First-principles data

LaIrSi3 (I4mm), -1% biaxial strain in the (001) plane
functional: PW91
mean atomic volume: 18.2 Å³ per atom
observed: unstrained LaIrSi3 (I4mm): volume = 18.04 Å³/atom (diffraction)

hexagonal cesium cadmium bromide (CsCdBr3) (P6_3/mmc, No. 194)
functional: DFT-PBEsol
mean atomic volume: 33.8 Å³ per atom
observed: CsCdBr3 (P63mc): volume = 34.87 Å³/atom (293 K, diffraction)

rhombohedral Ca2PI (R-3m, No. 166), -1.6% biaxial strain in the (11-20) plane
functional: DFT-PBEsol
mean atomic volume: 28.0 Å³ per atom
observed: unstrained Ca2PI (R-3m): volume = 29.75 Å³/atom (diffraction)

cubic NiSc (Pm-3m, No. 221)
functional: r2SCAN+rVV10
mean atomic volume: 15.5 Å³ per atom
observed: volume = 15.94 Å³/atom (diffraction)

tetragonal GaBP2 (P-4m2, No. 115)
functional: MS2
mean atomic volume: 15.8 Å³ per atom

orthorhombic PdLi2O2 (Immm, No. 71)
functional: LAK
mean atomic volume: 10.7 Å³ per atom
observed: volume = 10.41 Å³/atom (diffraction)

NaYS2 (R-3m), at 1 GPa
functional: PET-OMAD-S (machine-learned potential)
mean atomic volume: 21.7 Å³ per atom
observed: NaYS2 (R-3m) at ambient pressure: volume = 22.49 Å³/atom (302 K, diffraction)

copper (Cu), at 1.5 GPa
functional: PET-OMAD-S (machine-learned potential)
mean atomic volume: 11.2 Å³ per atom
observed: Cu (Fm-3m) at ambient pressure: volume = 11.81 Å³/atom (diffraction)

α-yttrium dicarbide, -2% uniaxial strain along [001]
functional: PET-OMat-S (machine-learned potential)
mean atomic volume: 13.7 Å³ per atom
observed: unstrained YC2 (I4/mmm): volume = 13.95 Å³/atom (diffraction)

tetragonal ordered Ga0.5Al0.5P (P-4m2, No. 115)
functional: DFT-PBEsol
mean atomic volume: 20.3 Å³ per atom

Mg2Si (Fm-3m)
functional: PET-OMAD-S (machine-learned potential)
mean atomic volume: 21.1 Å³ per atom
observed: volume = 21.22 Å³/atom (diffraction)

CsCl-type ZnLu
functional: DFT-PBEsol
mean atomic volume: 20.3 Å³ per atom
observed: volume = 21.27 Å³/atom (diffraction)